Simulation summary

At the HSE06 level, tetragonal La2Ni2SnSiAs2 (P4mm, tetragonal) shows a formation energy per atom of -0.9 eV atom⁻¹.

According to HSE06, tetragonal ScPt6Zn (P4/mmm, tetragonal) has a C33 of 306.2 GPa, a C44 of 113.7 GPa, a Poisson's ratio (Voigt–Reuss–Hill average) of 0.327, a speed of sound (longitudinal, polycrystalline) of 4.433 km s⁻¹, a transverse acoustic velocity vT in polycrystalline form of 2.249 km s⁻¹ and a Debye characteristic temperature from elastic data of 303.2 K.

At the PET-OMat-S (machine-learned potential) level, AuInSTe (R3m) shows a GH of 6.73 GPa, a modulus of elasticity (Hill average) of 19.24 GPa, a C11 of 61.07 GPa, a C12 of 50.50 GPa, a C13 of 34.07 GPa and a C33 of 59.16 GPa.

According to r²SCAN+D3(BJ), orthorhombic BaP2O4H4 (Ccce, orthorhombic) (+1% strain applied along the [001] axis) has a unit-cell edge length a of 6.247 Å, a b lattice parameter of 14.82 Å, a lattice parameter c of 6.178 Å, a theoretical density of 3.103 g/cm3, a mean nearest-neighbour distance of 1.567 Å and a minimum first-shell distance around P of 1.403 Å. Measurements on BaP2O4H4 (Ccce) find a = 6.239, b = 15.584, c = 6.173 Å (296 K, diffraction, on the paper's own axes). Measurements on unstrained BaP2O4H4 (phase not stated) find a density of 2.9 g/cm³ (powder).

At the rVV10 level, tetragonal Rb2Sc2Bi2S (I4/mmm, tetragonal) (lattice parameters set to Cs2Sc2Bi2S values) shows an average DOS within approximately ±0.2 eV of the Fermi level of 0.242 states/eV per atom.

According to HSE06, tetragonal TiGeO4 (I-4, tetragonal) (lattice parameters set to SiGeO4 values) has a mean nearest-neighbour distance of 1.741 Å and an average distance from the Ti site to its 4 nearest neighbors of 1.794 Å.

At the GGA-PBEsol level, tetragonal LaZnGa3 (I-4m2, tetragonal) shows a formation energy per atom of -0.5 eV atom⁻¹.

According to LDA+U, Ce2O2Cl5 (Cmmm) has an average DOS within approximately ±0.2 eV of the Fermi level of 0.632 states/eV per atom.

According to MACE-MPA-0 (machine-learned potential), Sr2TiPtO6 (P4/mbm) has a mean atomic volume of 13 Å^3/atom.

At the HSE06 level, tetragonal HfCr4Al3 (P4/mmm, tetragonal) (remark: doubtful: it relaxed to a cell whose proportions differ from the given one's by over 8%) shows a transverse acoustic velocity vT in polycrystalline form of 3.526 km s⁻¹ and a Debye characteristic temperature from elastic data of 460.6 K.

According to PET-MAD-S 1.6 (machine-learned potential), orthorhombic Fr3KBr4 (Cmmm, orthorhombic) (+1.5% strain applied along the [010] axis) (remark: doubtful: it relaxed to a cell whose proportions differ from the given one's by over 8%) has an E_strained − E_unstrained of 0.587 meV atom⁻¹ and a tension-positive uniaxial stress of 0.259 GPa.

According to GGA-PBEsol, cubic MnPd2In (Fm-3m, cubic) has a magnetic moment per atom of 1.1 μ_B/atom.